Computed values

Sn5Ba in P6/mmm | rev-vdW-DF2 | longitudinal elastic wave velocity 3.00 km s⁻¹ | transverse sound velocity v_t 1.56 km s⁻¹ | Debye temperature 165 K; vs lab value: Debye temperature = 182 K (roughly, from the low-temperature heat capacity, on a single crystal)
powellite (MoCaO4) | optB88-vdW | average volume per atom 13.1 Å³ per atom; vs lab value: volume = 12.99 Å³/atom (298 K, diffraction)
defect chalcopyrite Ga2CdS4 | DFT-r2SCAN | calculated minimum direct band gap 2.73 eV; vs lab value: smallest direct gap = 3.25 eV (thiogallate, 300 K, forbidden transition, optical)
Cr in Im-3m | AM05 | longitudinal elastic wave velocity 7.74 km s⁻¹ | transverse sound velocity v_t 4.20 km s⁻¹ | Debye temperature 620 K; vs lab value: longitudinal speed of sound = 6608 m/s (293 K), transverse speed of sound = 4.076 km/s (cubic, 0 K), Debye temperature = 630 K (low-temperature value)
MgCr2O4 in Cmcm | r²SCAN+D3 (remark: in its own antiferromagnetic order) | net magnetic moment μ 0.00 μ_B/atom
cubic SnBaO3 | r²SCAN+D3 | G_iso 105 GPa | E_iso 260 GPa | Poisson's ratio (polycrystalline average) 0.234 | stiffness matrix element C11 302 GPa | stiffness matrix element C12 92.9 GPa | stiffness matrix element C13 92.9 GPa; vs lab value: shear modulus = 99.9 GPa (ceramic, 298 K, 95% dense), Young's modulus = 244 GPa (cubic, ceramic, 298 K, about 95% dense), Poisson's ratio = 0.221 (polycrystal, 95% dense, ultrasonic pulse-echo)
Mo3Zn2O8 in P63mc | HSE06+D3 | lattice constant a 5.709 Å | c lattice constant 9.855 Å; vs lab value: a = 5.776 Å (synchrotron powder diffraction)
zinc-blende ZnS | DFT-r2SCAN | lattice constant a 5.391 Å; vs lab value: a = 5.4 Å (sphalerite 3C, cubic cell)